Simulation summary

Th₂Se₅ [Pbcn, #60], geometry: r2SCAN
functional: B3LYP
theoretical band gap: 1.74 eV

NbBr₅ [P-1, #2]
functional: PBE0
theoretical band gap: 3.45 eV
observed: NbBr5 (phase not stated): band gap = 2.0 eV

monoclinic Li2ZrO3 [C2/c]
functional: r2SCAN0
theoretical band gap: 6.74 eV
observed: smallest direct gap = 5.5 eV (powder, UV-vis diffuse reflectance)

ZnAs [Pbca, #61], geometry: r2SCAN
functional: DD-r2SCANH with spin-orbit coupling
theoretical band gap: 0.87 eV
observed: band gap = 0.9 eV (diffuse reflectance)

FeOCl [Pmmn, #59]
functional: PBE0
theoretical band gap: 4.04 eV
observed: band gap = 1.9 eV

calomel (HgCl)
functional: AM05
theoretical band gap: 2.97 eV
observed: band gap = 3.5 eV

defect chalcopyrite HgGa₂S₄, geometry: r2SCAN
functional: HISS
theoretical band gap: 3.12 eV
observed: band gap = 2.84 eV (300 K, same data interpreted as direct gap, unpolarized, optical measurements)

CsSbS2 [P21/c], on the r2SCAN+rVV10 structure
functional: HSE06 with spin-orbit coupling
theoretical band gap: 2.60 eV

Ba₃Bi₂TeO₉ [P-3c1, #165], geometry: r2SCAN
functional: G₀W₀@r2SCAN, plus r2SCAN's shift by spin-orbit coupling
theoretical band gap: 2.76 eV

BiPS₄ [Ibca, #73]
functional: OFR2
theoretical band gap: 1.52 eV

mohite (Cu₂SnS₃), geometry: r2SCAN
functional: HISS
theoretical band gap: 1.02 eV

defect chalcopyrite ZnGa₂Se₄
functional: r2SCANh
theoretical band gap: 2.63 eV
observed: band gap = 2.2 eV (defect chalcopyrite, 298 K, approximate)

alpha-MnS [Fm-3m], on the r2SCAN structure
functional: mBJ
theoretical band gap: 1.77 eV

cubic perovskite KMnF₃
functional: revPBE+D3
theoretical band gap: 2.79 eV

TmFeO₃ [Pnma, #62]
functional: PBE0
remark: 4f levels left out
theoretical band gap: 4.43 eV

TlCl [Pm-3m, #221]
functional: AM05
theoretical band gap: 2.01 eV
observed: band gap = 3.2 eV (single crystal, luminescence excitation spectra)

CrC₆O₆ [Pnma, #62]
functional: revTPSS
remark: it relaxed far from the starting structure
theoretical band gap: 3.95 eV

alpha-GaF₃, geometry: r2SCAN
functional: mTASK
theoretical band gap: 8.20 eV
observed: band gap = 9.8 eV

InCl₃ [C2/m, #12]
functional: PBE0
theoretical band gap: 5.89 eV

rocksalt NaF [Fm-3m, #225], geometry: r2SCAN
functional: PBE0
theoretical band gap: 9.40 eV
observed: band gap = 11.5 eV

rocksalt BaO, geometry: r2SCAN
functional: DFT-HSE06
theoretical band gap: 3.33 eV
observed: band gap = 3.9 eV

BaV6O11 [P63/mmc]
functional: HSEsol
theoretical band gap: 1.52 eV

PrAlO3 [R-3c]
functional: HSEsol
remark: 4f levels left out
theoretical band gap: 5.47 eV

YAH (YAlO₃)
functional: revPBE+D3
theoretical band gap: 3.79 eV